Computed values

NiFe (P-6m2) / rev-vdW-DF2 / net moment 1.53 μB per atom [experiment: Fe0.5Ni0.5 (alloy, Fm-3m): saturation moment per atom 1.65 μB (magnetisation)]